Formula, Space group, Functional, Formation energy [eV per atom], measured
Be2GeN4Si, "Pc, No. 7", DFT-r2SCAN, -1.08, -
Al6Pd2Pt, "Immm, No. 71", DFT-PBEsol, -0.70, -
Au3CuTh2, "P6/mmm, No. 191", DFT-PBEsol, -0.61, -
Ba2O7Sr2, "Pmma, No. 51", r2SCAN+rVV10, -2.27, -
HfO4Ti, "P2/c, No. 13", r2SCAN+U, -3.58, "HfO4Ti (orthorhombic alpha-PbO2 type, disordered, Pbcn): formation enthalpy = -2034 kJ/mol (powder, 298 K, oxide-melt solution calorimetry with tabulated oxide enthalpies)"
F7In2Sc, "Cm, No. 8", DFT-r2SCAN, -3.19, -
TaN, Amm2, DFT-r2SCAN, -1.33, TaN (phase not stated): formation enthalpy = -58.2 kcal/mol (298 K)
GdGe30NaSe8Te24, "R3m, No. 160", r2SCAN+rVV10, -0.14, -
Au7Hg, "I4/mmm, No. 139", DFT-r2SCAN, 0.02, -
GeS36Sc5Ta18, "P312, No. 149", r2SCAN+rVV10, -1.49, -
CuO4Re, "P-43m, No. 215", r2SCAN+U+rVV10, -1.48, -
NiTe4Ti2, "C2/m, No. 12", DFT-r2SCAN, -0.73, -